First-principles data

Crystal  Symmetry  System  Functional  Remark  Result  measured
CaSF  C2/m  -  r2SCAN  -  E$_{f}$ -2.8 eV per atom  -
NiAg8  I4/mmm  +2.25% shear strain between [001] and [100]  r2SCAN  -  mean NN distance 2.797 Å; shortest bond length from Ni to its first coordination sphere 2.787 Å; longest Ni–X distance (X = first-shell neighbor) 2.833 Å  -
Au2SnSb  P4/mmm  -  MS-PBEl  -  volume per atom 23 Å³/atom  -
ScPt3Ge  P4mm  -  PBEsol  -  bulk modulus B 144 GPa  -
WC-type RuB  -  at p = 1.5 GPa  HSE12s  -  computed energy band gap 0.0 eV  -
CsCl-type PbSe  -  -  MS-B86bl  -  average band velocity magnitude at E$_{F}$ 4.620 10⁵ m/s  -
Ag$_{5}$SbS$_{4}$  No. 12  -  r2SCAN  -  average distance from the S site to its 6 nearest neighbors 2.706 Å  -
In$_{2}$AlSe$_{4}$  No. 112  -  HSE06  -  computed energy band gap 0.0 eV  -
C$_{6}$HBr$_{2}$N$_{3}$O$_{6}$  No. 5  -  rVV10  without LO-TO splitting  ω$_{max}$(Γ) 3133 cm^-1  -
Co$_{3}$Pt  No. 139  -  AM05  doubtful: it includes the strain energy of another functional's geometry  E$_{f}$ 0.0 eV per atom  -
Co7Sn  Fm-3m  on the lattice of Pd7Sn  PBEsol  -  computed energy band gap 0.0 eV  -
HfCuPb  No. 62  -  PBEsol  -  volume per atom 19 Å³/atom  -
Ti$_{2}$Nb$_{6}$C$_{4}$AsP$_{3}$  No. 8  -  vdW-DF3-opt1  -  mean density of states in a window of roughly ±0.4 eV centred on E$_{F}$ 0.302 states/eV per atom  -
Hf$_{2}$ZrWNi$_{2}$Si$_{6}$  No. 8  -  MS0  doubtful: it includes the strain energy of another functional's geometry  E$_{f}$ -0.3 eV per atom  -
SbGaO3  R3m  -  r2SCAN  -  volume per atom 13 Å³/atom  -
hexagonal YSi$_{2}$  -  -1% [0001] uniaxial strain  PBEsol  -  mean density of states in a window of roughly ±0.2 eV centred on E$_{F}$ 0.579 states/eV per atom; average band velocity magnitude at E$_{F}$ 6.918 10⁵ m/s; E$_{strained}$ − E$_{unstrained}$ 0.714 meV per atom; uniaxial stress (tension positive) -1.271 GPa  -
TaNbS  No. 99  -  vdW-DF3-opt1  -  volume per atom 17 Å³/atom  -
AgGaS$_{2}$  No. 166  -  SCAN0  -  computed min. direct gap 3.383 eV  AgGaS2 (chalcopyrite, I-42d): band gap = 2.76 eV
Cu2Cr3NbS8  R-3m  -  LDA  -  mean density of states in a window of roughly ±0.4 eV centred on E$_{F}$ 0.427 states/eV per atom; spin polarisation of the electronic states near the Fermi level 29.96 %; largest single-site spin moment (m$_{max}$) 2.685 μ_B  -
CaZn$_{3}$In  No. 107  -  PBEsol  -  volume per atom 20 Å³/atom  -
NaRhF6  #148  biaxial ε∥ = +1%, (0001) plane  r2SCAN  -  lattice constant c 14.55 Å; mean NN distance 1.922 Å; shortest bond length from Na to its first coordination sphere 2.268 Å; longest Na–X distance (X = first-shell neighbor) 2.268 Å; strain along the (0001) plane normal -0.760 %  unstrained NaRhF6 (R-3): a = 5.24, c = 14.62 Å (powder XRD)
NaMnAsO4  I-4  -  PBEsol  without LO-TO splitting  ω$_{max}$(Γ) 773 cm^-1  -
TiNbPtSi$_{3}$  No. 38  -  r2SCAN  -  volume per atom 16 Å³/atom  -
NiTlSe  No. 12  lattice parameters set to PtTlSe values  OFR2  -  mean density of states in a window of roughly ±0.2 eV centred on E$_{F}$ 0.344 states/eV per atom  -
delafossite CuAlO$_{2}$  No. 166  uniaxial [1$\bar{1}$00] strain of +3%, laterally clamped  r2SCAN  -  computed energy band gap 2.2 eV  -
Ag$_{3}$AlS$_{4}$  No. 7  -  r2SCAN  -  volume per atom 22 Å³/atom  -
ScZn$_{3}$AlO$_{6}$  No. 160  at p = 4.5 GPa  SCAN  -  m$_{h}$* (harmonic average over directions) 1.189 m_e  -
SrLi$_{2}$Se$_{2}$  No. 15  -  PET-OMat-S (machine-learned potential)  -  shear modulus (VRH average) 13.33 GPa; Hill Young's modulus E$_{H}$ 35.13 GPa; VRH Poisson's ratio 0.318; aggregate compressional wave velocity V$_{P}$ 3.813 km s⁻¹; transverse wave speed c$_{T}$ in a polycrystalline solid 1.970 km s⁻¹; θ$_{D}$^el 224.3 K  -
Cu$_{3}$N  No. 221  (110) in-plane biaxial strain of +1.6%  r2SCAN  -  theoretical density 6.168 g cm⁻³; mean NN distance 1.900 Å; shortest bond length from Cu to its first coordination sphere 1.893 Å; longest Cu–X distance (X = first-shell neighbor) 1.924 Å; strain along the (110) plane normal -1.704 %  unstrained Cu3N (D0_9, Pm-3m): density = 5.84 g/cm³
Cd$_{3}$MnS$_{3}$Se  No. 38  -  MS1  -  computed energy band gap 1.1 eV  -
C$_{8}$H$_{7}$SbTe$_{2}$  No. 4  (001) in-plane biaxial strain of -0.5%  HSE06+D3(BJ)  -  computed energy band gap 1.1 eV  -
ZnTiF$_{6}$  No. 225  at p = 8 GPa  r2SCAN  -  computed energy band gap 4.5 eV  -